At the GGA-PBEsol level, O5PTa (No. 129) shows a lattice constant a of 6.473 Å, a lattice constant c of 3.975 Å, a density of 5.821 g/cm³, a mean distance to the nearest neighbour of 1.620 Å and a mean distance from Ta to its 6 nearest neighbours of 1.984 Å.
According to LDA, GeHfO4 (No. 65) has a lattice constant a of 6.454 Å, a lattice constant b of 6.576 Å, a lattice constant c of 3.023 Å, a density of 8.157 g/cm³, a mean distance to the nearest neighbour of 1.922 Å and a shortest distance between two atoms of 1.874 Å.
At the GGA-PBEsol level, the magnesium tin arsenide Mg6SnAs (No. 38) shows a lattice constant a of 5.095 Å, a lattice constant b of 5.979 Å and a lattice constant c of 11.55 Å.
At the GGA-PBEsol level, the lithium gallium aluminum oxide Li3GaAl2O6 (No. 12) shows a lattice constant a of 9.656 Å, a lattice constant b of 2.839 Å and a lattice constant c of 8.122 Å.
At the r²SCAN level, Te substituting for Sb in NaSnSb (P63mc) (1 in 8) shows a lattice constant a of 4.343 Å, a lattice constant c of 11.77 Å, a mean distance from the doped site to its 7 nearest neighbours of 3.231 Å and a change in volume per atom of 0.680 %.
At the GGA-PBEsol level, a substitutional antimony dopant in hexagonal-diamond Ge (under +1.5% of biaxial strain in the (0001) plane, 25% Sb) shows a lattice constant a of 4.068 Å, a lattice constant c of 7.389 Å, a mean distance from the doped site to its 4 nearest neighbours of 2.705 Å and a change in volume per atom of 12.47 %.
According to GGA-PBEsol, sulfur on the arsenic site in Al2AsP (No. 160) (under +1.2% of biaxial strain in the (0001) plane ({111} on the underlying cubic axes), 1 in 7) has a lattice constant a of 3.989 Å, a lattice constant c of 19.05 Å, a mean distance from the doped site to its 4 nearest neighbours of 2.445 Å and a change in volume per atom of -0.872 %.
At the GGA-PBE level, boron on the carbon site (site 2 of 2) in ε-CW2 (1 in 9) shows a lattice constant a of 5.260 Å, a lattice constant c of 4.776 Å, a mean distance from the doped site to its 6 nearest neighbours of 2.155 Å and a change in volume per atom of 0.419 %.
At the GGA-PBE level, the niobium tungsten silicide NbWSi4 (No. 12) shows a lattice constant a of 8.667 Å, a lattice constant b of 3.256 Å, a lattice constant c of 6.517 Å, a density of 7.577 g/cm³, a mean distance to the nearest neighbour of 2.652 Å and a β of the conventional cell of 112.0 °.
According to GGA-PBEsol, the lithium rhodium hydride Li4RhH4 (No. 87) has a lattice constant a of 6.248 Å, a lattice constant c of 4.070 Å, a density of 2.815 g/cm³, a mean distance to the nearest neighbour of 1.811 Å and a shortest distance between two atoms of 1.703 Å. As measured, Li4RhH4 (I4/m) has a = 6.338, c = 4.113 Å (diffraction) and a density of 2.707 g/cm³ (tetragonal, single crystal, single-crystal X-ray diffraction).
At the GGA-PBE level, cubic OSZr shows a lattice constant a of 5.745 Å. In the lab, it shows a = 5.7 Å (cubic).
According to GGA-PBEsol, intermetallic PdNi (No. 166) has a lattice constant a of 2.652 Å and a lattice constant c of 12.51 Å.